How well do first-principles methods describe TmAu3Al7 (R-3c)?

Volume: calculated: r2SCAN 17.67 Å³/atom | experiment: 17.56 Å³/atom (diffraction)